First-principles data

Formula	Symmetry	System	Method	Remark	Result	experimental value
intermetallic SrCu5	F-43m, no. 216	in the SrAu5 lattice	PET-OMAD-S (machine-learned potential)	-	lowest optical phonon at the zone centre (negative if imaginary) -56.50 cm⁻¹	-
Ti5Sn	Cmmm	-	r2SCAN	without LO-TO splitting	highest zone-center phonon 284 cm⁻¹	-
Au2SiSb	R-3m, no. 166	in the Au2GeSb lattice	PBEsol	-	resistivity from phonons at 300 K (in the basal plane) 18.42 μΩ cm; resistivity from phonons at 300 K (along c) 24.51 μΩ cm; electron-phonon coupling constant λ 1.118; electrons' mean free path at 300 K 4.844 nm	-
rock-salt GaAs	Fm-3m, no. 225	-	PBEsol	-	volume 18.7 Å³ per atom	GaAs (F-43m): volume = 22.59 Å³/atom (diffraction)
Sn3S2I2	C2/m, no. 12	-	rVV10	-	formation energy -0.70 eV per atom	-
Mg3Cd5S5Te3	P3m1	-	PBEsol	-	elastic constant C44 11.87 GPa; Poisson's ratio (Hill average) 0.368; longitudinal speed of sound in a polycrystal 3.897 km/s; transverse speed of sound in a polycrystal 1.781 km/s; elastic Debye temperature 198.4 K	-
GaAlB2Sb4	Cm, no. 8	-	r2SCAN	-	hole mass (harmonic mean over directions) 0.128 m_e	-
TiSe2Cl2	P-1, no. 2	-	HLE17	doubtful	electron effective mass 3.33 electron masses	-
intermetallic SrCaCoAl	Cm, no. 8	-	PBEsol	-	density of states within about 0.4 eV of the Fermi level 0.871 states/eV per atom; highest zone-centre vibration of the computed cell 333.6 cm⁻¹	-
LaInSe2	Pmn21	-	TM	-	volume 26.2 Å³ per atom	-
Ga2Al3As5	C2	-	PBEsol	-	shear modulus (Hill average) 40.76 GPa; Young's modulus (Hill average) 102.7 GPa; Poisson's ratio (Hill average) 0.260; Vickers hardness (empirical estimate) 6.155 GPa; longitudinal speed of sound in a polycrystal 5.390 km/s	-
SnHgS2 (tin mercury sulfide)	P-3m1, no. 164	-	vdW-DF3-opt2	-	volume 25.7 Å³ per atom	-
Hf2RhNi	P4/mmm	-	PET-OMat-S (machine-learned potential)	-	lowest optical phonon at the zone centre (negative if imaginary) 75.50 cm⁻¹	-
intermetallic YNiRh	P-6m2, no. 187	-	BEEF-vdW	-	bulk modulus 109 GPa	-
cubic BP	-	uniaxial strain ε = -2.4% along [001]	PBEsol	-	lowest optical phonon at the zone centre (negative if imaginary) 821.7 cm⁻¹	-
BaV2PdO8 (barium vanadium palladium oxide)	P-3, no. 147	biaxially strained by +1% in the (11-20) plane	PBEsol	-	static dielectric constant 13.3	-